First-principles data

In2ScAlO6 (P-6m2, no. 187); PBEsol; electron effective mass: 0.27 m₀
β-Si3N4 (P63/m), +1% uniaxial strain along [11-20]; PBE; c: 2.924 Å; crystallographic density D_x: 3.114 g/cm3; mean NN distance: 1.748 Å; shortest Si–X distance (X in the first shell): 1.744 Å; maximum distance from Si to its first-shell neighbors: 1.754 Å; mean transverse normal strain: -0.271 %; vs lab value: unstrained Si3N4 (P63/m): density = 3.25 g/cm³ (ceramic, 298 K, hot-pressed commercial grade, NC 132); unstrained Si3N4 (β (hP14), P63/m): a = 7.608, c = 2.911 Å
Cu2Zn3O5 (Imm2, no. 44); SevenNet-l3i5 (machine-learned potential); atomic volume: 12.2 Å^3/atom
BYNO (Fm-3m, no. 225); GW (G₀W₀@PBE); theoretical E_gap: 4.39 eV; vs lab value: band gap = 3.8 eV (powder, diffuse reflectance)
InGa3As4 (Amm2), +4.5% biaxial strain in the (001) plane; SevenNet-0 (machine-learned potential); minimum optical phonon frequency ω_min at the Γ point (imaginary modes negative): 57.96 cm⁻¹
Y3NiAlS7 (P63, no. 173), (0001)-plane biaxial strain: -2%; PBE (remark: not the ground state); atomic volume: 19.8 Å^3/atom
Au3AsSe3 (R3c, no. 161); r²SCAN; crystallographic density D_x: 8.819 g/cm3; mean NN distance: 2.440 Å; length of lattice vector a: 11.30 Å; c: 9.217 Å; ⟨d⟩ from the Au site to its 3 NNs: 2.757 Å
CdHgSeTe (P3m1, no. 156); PBE; compression modulus: 39 GPa
copper thiochromite (C2/m, no. 12); MACE-MPA-0 (machine-learned potential) (remark: not the ground state); total-energy difference E − E_Fd-3m: 95.66 meV/atom
MgRh (Pm-3m, no. 221), at the lattice parameters of MgAg; SCAN (remark: doubtful); average DOS within approximately ±0.2 eV of the Fermi level: 0.615 states/eV per atom
barium disulfide (C2/c, no. 15); MACE-MPA-0 (machine-learned potential); atomic volume: 30.7 Å^3/atom; vs lab value: volume = 29.04 Å³/atom (diffraction)
SnV3Ge4 (P-43m, no. 215), at the lattice parameters of SnSi3Ge4; PBE+rVV10L; magnetization M: 0.35 μB/atom